HSE06 predicts that Li6PO5I in F-43m (ε_biax = +3% in the (001) plane) has an effective mass of electrons of 0.51 m_0.
r2SCAN predicts that Cd7S2Se2Te3 in R-3m has a cell volume per atom of 24 Å^3/atom.
r2SCAN predicts that titanium vanadium arsenide (TiVAs) in P-62m (cell parameters taken from TiCrAs) has a DOS within ~0.2 eV of EF of 0.329 states/eV per atom, a spin polarization near the Fermi level of -28.52 % and a largest single-site spin moment (m_max) of 1.366 μ_B.
r2SCAN predicts that cesium gallium chloride (CsGaCl3) in Fm-3m has a harmonic mean of the directional hole effective masses of 0.742 m_0, a Hill-averaged shear modulus GH of 11.49 GPa, an E_Hill of 29.55 GPa, an energy relative to the Pm-3m phase of -61.26 meV atom⁻¹ and a polycrystalline Poisson's ratio ν (Hill average) of 0.286.
PBEsol predicts that FeB4 in Pnnm (-3% biaxial strain in the (001) plane) has a DOS within ~0.2 eV of EF of 0.317 states/eV per atom, a ΔE vs. the undeformed cell of 27.45 meV atom⁻¹ and a mean in-plane stress σ∥ (positive = tensile) of -21.72 GPa.
PBEsol predicts that Pb4SSeTe2 in Pmmm has a cell volume per atom of 30 Å^3/atom.
LDA+U predicts that Sr2CoWO6 in Fm-3m has a DOS within ~0.2 eV of EF of 0.433 states/eV per atom, a spin polarization near the Fermi level of -100 % and a largest single-site spin moment (m_max) of 2.743 μ_B. Measurements on Sr2CoWO6 (P21/c) find an ordered moment of 2.35 μB (powder, for Co, 4 K, neutron diffraction).
EAM (force field) predicts that intermetallic CoPd5Ni6 in Pmm2 has a lowest zone-centre optic mode frequency (negative when imaginary) of 40.01 cm^-1.
HSE12 gives BiO2 in I41/amd a DOS within ~0.2 eV of EF of 0.144 states/eV per atom.
HSE06 gives sodium indium gallium selenide (Na2InGaSe4) in I-4 a cell volume per atom of 29 Å^3/atom.
r2SCAN gives CrTiCl5 in Immm a cell volume per atom of 25 Å^3/atom.
r2SCAN predicts that intermetallic Co2Pt4AuCu in P4mm (ε_biax = -3% in the (110) plane) has a DOS within ~0.2 eV of EF of 0.712 states/eV per atom, a spin polarization near the Fermi level of -52.22 %, a largest single-site spin moment (m_max) of 2.245 μ_B, a ΔE vs. the undeformed cell of 17.00 meV atom⁻¹ and a mean in-plane stress σ∥ (positive = tensile) of -7.010 GPa.
rVV10 predicts that MnGeCl4 in C2/m has a lowest zone-centre optic mode frequency (negative when imaginary) of 63.57 cm^-1.
MS0 predicts that Ti4C2SnPb in P2/m has a DOS within ~0.2 eV of EF of 0.593 states/eV per atom.
LDA gives GeBi2Te4 in R-3m (+1% biaxial strain in the (10-10) plane) an effective mass of electrons of 0.13 m_0.
r2SCAN+rVV10 gives InNF in C2/m an effective mass of electrons of 0.58 m_0.
r2SCAN predicts that vanadium nickel sulfide (VNi4S4) in I-42m has a mass per unit volume of 5.073 g/cc, a mean distance to the closest neighbouring atom of 2.198 angstrom, a lattice parameter a of 5.161 angstrom, a unit-cell edge length c of 10.17 angstrom and a mean distance d_avg of the 10 nearest atoms from the V site of 2.445 angstrom.
SevenNet-0 (machine-learned potential) predicts that lead lanthanum bismuth oxide (Pb2LaBiO6) in C2/m has a Hill-averaged shear modulus GH of 33.25 GPa, an E_Hill of 89.67 GPa, a polycrystalline Poisson's ratio ν (Hill average) of 0.348, a polycrystalline longitudinal sound velocity of 4.110 km s⁻¹, a transverse elastic wave velocity in the polycrystal of 1.983 km s⁻¹ and a θD from the mean sound velocity of 258.8 K.
r2SCAN+D3(BJ) gives ditellurium iodide in C2/m a cell volume per atom of 39 Å^3/atom. Experimentally, Te2I (Pnma) has a volume of 35.98 Å³/atom (diffraction).
r2SCAN gives In3Ga4AlSb8 in Pm a heat of formation of -0.2 eV per atom.
PBEsol gives Sc3CuPt in P2/m a cell volume per atom of 20 Å^3/atom.
SevenNet-0 (machine-learned potential) gives potassium bismuth selenide (KBiSe2) in P4/mbm a cell volume per atom of 32 Å^3/atom. As measured, KBiSe2 (R-3m) has a volume of 30.22 Å³/atom (298 K, diffraction).
LDA predicts that intermetallic TaCo5Al4 in P4/mmm has a DOS within ~0.2 eV of EF of 0.409 states/eV per atom.
r2SCAN+rVV10 gives Nb9AsO25 in P4/n (+1.5% [110] uniaxial strain) an effective mass of electrons of 1.05 m_0.
PET-OMAD-S (machine-learned potential) gives HfNbCSb in P-3m1 a second-order elastic constant C44 of 109.0 GPa, a polycrystalline Poisson's ratio ν (Hill average) of 0.283, a polycrystalline longitudinal sound velocity of 5.093 km s⁻¹, a transverse elastic wave velocity in the polycrystal of 2.799 km s⁻¹ and a θD from the mean sound velocity of 366.8 K.
r2SCAN+SOC predicts that hafnium indium carbide (Hf2In2C) in R-3m (ε_biax = +3% in the (0001) plane) has a DOS within ~0.2 eV of EF of 0.333 states/eV per atom.
MS1 predicts that Ag3NbO4 in I-42m has a heat of formation of -1.2 eV per atom.
PET-OMat-S (machine-learned potential) gives intermetallic TaAg8 in I4/mmm (ε_biax = +1.6% in the (001) plane) a ΔE vs. the undeformed cell of 0.747 meV atom⁻¹ and a mean in-plane stress σ∥ (positive = tensile) of 0.295 GPa.
r2SCAN+D3(BJ) predicts that LaClAt2 in R3m has a harmonic mean of the directional hole effective masses of 0.533 m_0.
r2SCAN predicts that Ca4Te3S in Pm-3m (cell parameters taken from Sr4Te3S) has a mean distance to the closest neighbouring atom of 3.286 angstrom and a mean distance d_avg of the 6 nearest atoms from the Ca site of 3.286 angstrom.
HSE06 predicts that stannite-type CCdTS (+0.5% [100] uniaxial strain) has a computed minimum direct band gap of 1.227 eV, a ΔE vs. the undeformed cell of 0.071 meV atom⁻¹ and a uniaxial tensile stress (negative in compression) of 0.212 GPa. In experiments on unstrained Cu2CdSnS4 (I-42m), the band gap is 1.37 eV.
PBEsol predicts that intermetallic MnCuCo4Sn2 in P4/mmm has a net magnetization of 0.7 Bohr magnetons per atom.